LDA predicts that Cu6Sn5 (space group C2/c) has a calculated bandgap energy of 0.00 eV. Measurements on it find a band gap of 0 eV (metallic, no gap).
PBEsol gives Pt2PdIrSi4 (space group Pm) (cell parameters taken from Pt2PdNiSi4) a calculated bandgap energy of 0.00 eV.
HSE06 gives MnSnSe3 (space group R3) (+1% uniaxial strain parallel to [0001]) a calculated bandgap energy of 0.00 eV.
PBE gives SnGe7 (space group P-43m) a calculated bandgap energy of 0.00 eV. In experiments on SnGe7 (alloy, Fd-3m), the band gap is 0.46 eV (film, 295 K, photoluminescence peak).
GW (G0W0@PBE) predicts that GaY3N4 (space group Pm) has a calculated bandgap energy of 1.78 eV.
PBEsol gives Y6ScAlN8 (space group C2/m) ((001) in-plane biaxial strain of -0.5%) (remark: doubtful: the gap is so narrow that the bands may be crossed or inverted) a calculated bandgap energy of 0.09 eV.
LDA predicts that Mg3Al (space group P63/mmc) has a calculated bandgap energy of 0.00 eV.
HSE06@PBE gives Cs2AgSbCl6 double perovskite (space group Fm-3m) (+3% biaxial strain in the (001) plane) a calculated bandgap energy of 2.00 eV.